Simulation summary

When a neutral Zn-site vacancy (site 1 of 3) in CdZn3S4 [R3m] (32-atom supercell) is calculated with vdW-DF3-opt2, the computed maximum gap around the Fermi energy is 1.478 eV and the computed HOMO-LUMO energy gap ΔEHL is 0.000 eV. Measurements on Cd0.25Zn0.75S (alloy, P63mc) find a band gap of 3.2 eV (film, optical absorption).

When Sr4NiS6 [R-3c] is calculated with LDA (remark: doubtful: it includes the strain energy of another functional's geometry), the enthalpy of formation is -1.79 eV/atom.

We ran r2SCAN+rVV10 on an YMoN3(110) slab [P2_1/m] (slab thickness = 11.9 Å) and found that its valence band maximum below the vacuum level is 5.67 eV.

We ran PET-OMat-S (machine-learned potential) on HgZn4S4Se [Imm2] and found that its lowest zone-centre optic mode frequency (negative when imaginary) is 30.10 cm^-1.

We ran vdW-DF3-opt2 on a ZrTaSi(100) slab [P4/nmm] (slab thickness = 9.5 Å) and found that its WF is 4.27 eV.

We ran HSE06 on the (100) surface of Hf2ZrN [Cmmm] (7.2 Å film) and found that its density of states within about 0.2 eV of the Fermi energy is 0.567 states/eV per atom.

We ran PET-OMat-S (machine-learned potential) on Mo-site vanadium in Zr2MoCu [Fm-3m] (1/8 substitution) and found that its substitution energy E_sub is 0.52 eV.

We ran PBEsol+DMFT on Fe3Al2Si3 [P-1] and found that its largest persistent d-electron local moment in the paramagnet is 0.057 μ_B and its highest instantaneous on-site magnetic moment of the d electrons is 1.590 μ_B.

When Zr-site Ti in Zr2Br5Cl [Amm2] (1/8 substitution) is calculated with rVV10 (remark: doubtful: the moment doesn't fit the electron count, so bands are partly filled on this k-mesh), the density of states within about 0.4 eV of the Fermi energy is 0.536 states/eV per atom, the spin polarization P close to the Fermi level is 11.62 %, the total spin magnetic moment of the cell is 0.825 μ_B and the largest single-site spin moment (m_max) is 0.685 μ_B.

We ran HSE06 on a neutral Al vacancy (site 3 of 3) in Ga5Al3As4Sb4 [Cm] (32-atom cell, from the pure elements) (remark: doubtful: it includes the strain energy of another functional's geometry) and found that its energy of formation is 3.78 eV.

We ran HSE12 on MnIr2Al3 [P4/mmm] and found that its density of states within about 0.2 eV of the Fermi energy is 0.204 states/eV per atom, its spin polarization P close to the Fermi level is -48.98 % and its largest single-site spin moment (m_max) is 3.682 μ_B.

When the (010) surface of RuRhPtAl3 [Amm2] (6.2 Å film) is calculated with r2SCAN, the computed band gap is 0.00 eV.

When a neutral La-on-Y antisite (site 3 of 3) in LaY5As6 [C2/m] (36-atom cell, from the pure elements) is calculated with PBEsol, the energy of formation is 0.28 eV.

When a (010) film of Ir2MnTe6 (about 8 Å thick (on the ordered crystal's own axes), with Nb for the outermost Ir) is calculated with PBEsol, the density of states within about 0.2 eV of the Fermi energy is 0.555 states/eV per atom, the spin polarization P close to the Fermi level is 35.58 % and the largest single-site spin moment (m_max) is 3.950 μ_B.

We ran MACE-MPA-0 (machine-learned potential) on Sc3Ru2Co [P4/mmm] and found that its mean atomic volume is 16.2 A^3/atom.

When a Ti5Nb(010) slab [Amm2] (slab thickness = 4.9 Å) is calculated with PBEsol, the WF is 3.50 eV.

When Ca2Ag2Al3Ga3 [C2] is calculated with r2SCAN, the enthalpy of formation is -0.39 eV/atom.

When a TaPd3(0001) slab [P6_3/mmc] (slab thickness = 11.5 Å) is calculated with HSE03, the density of states within about 0.2 eV of the Fermi energy is 0.376 states/eV per atom.

When Li2PtBr6 [P-31m] is calculated with rVV10, the elastic stiffness constant C13 is 6.82 GPa, the elastic stiffness constant C33 is 25.18 GPa, the elastic stiffness constant C44 is 1.40 GPa and the VRH Poisson's ratio is 0.340.

We ran rVV10 on an isolated sheet of ZrSn3Se8 [P2/m] (1L) and found that its valence band maximum below the vacuum level is 6.16 eV.

We ran r2SCAN on Co2Ni3PtCu8 [C2] and found that its density of states within about 0.4 eV of the Fermi energy is 0.700 states/eV per atom, its spin polarization P close to the Fermi level is -48.58 % and its largest single-site spin moment (m_max) is 2.012 μ_B.

We ran PBEsol on CaGe3 [I4/mmm] (remark: doubtful) and found that its density of states within about 0.4 eV of the Fermi energy is 0.397 states/eV per atom.

We ran MS1 on rocksalt SnSe [Fm-3m] and found that its mean atomic volume is 27.1 A^3/atom. Experiment gives it a volume of 27.27 Å³/atom (diffraction).

We ran BLYP on SrMnSb2 [P4/nmm] (remark: not the ground state) and found that its density of states within about 0.2 eV of the Fermi energy is 0.690 states/eV per atom, its spin polarization P close to the Fermi level is -5.95 % and its largest single-site spin moment (m_max) is 3.522 μ_B. Experiment gives SrMnSb2 (orthorhombic Pnma) an ordered moment of 3.8 μB (for Mn, neutron diffraction).

We ran EAM (force field) on a TaW2Mo4(010) slab [Cm] (slab thickness = 4.7 Å) and found that its γ_surf is 2.65 J/m².

We ran r2SCAN+SOC on an YZrGe(100) slab [P4/nmm] (slab thickness = 16.5 Å) and found that its WF is 3.55 eV.

When Ba3SrCa4Sn4 [Pm] is calculated with r2SCAN, the reciprocal of the direction-averaged inverse hole effective mass is 0.432 m₀ and the BaCaSn–SrCaSn mixing energy (Pnma endmembers as reference) is 2.862 meV per atom.

When Te2SeSO8 [Cm] is calculated with HSE06, the strong-absorption onset (α = 10 μm⁻¹) is 4.415 eV, the optical reflectivity at a wavelength of 589 nm is 12.40 %, the real part of the complex refractive index at 589 nm is 2.087, the k (589 nm) is 0.000, the real part of the complex refractive index at 193 nm is 2.159 and the k (193 nm) is 1.125.

We ran HSE12s on Mg2Ga [P-62c] (remark: doubtful) and found that its density of states within about 0.4 eV of the Fermi energy is 0.272 states/eV per atom.

When a neutral O-site vacancy in Ti5Si3O [P6_3/mcm] (36-atom supercell) is calculated with r2SCAN, the density of states within about 0.4 eV of the Fermi energy is 0.536 states/eV per atom.

We ran PBEsol on a Fe2Si(10-10) slab [P-62m] (slab thickness = 22.2 Å) and found that its density of states within about 0.2 eV of the Fermi energy is 0.795 states/eV per atom, its spin polarization P close to the Fermi level is -48.69 % and its largest single-site spin moment (m_max) is 2.393 μ_B.

We ran HSE06 on Cd substituting for Al (4-fold site) in Ba5InAl5 [P-6m2] (1 in 15) (remark: doubtful: the cells may differ in a second way, such as a distortion that only some of them made, so their differences needn't come from the stated change) and found that its density of states within about 0.4 eV of the Fermi energy is 0.534 states/eV per atom.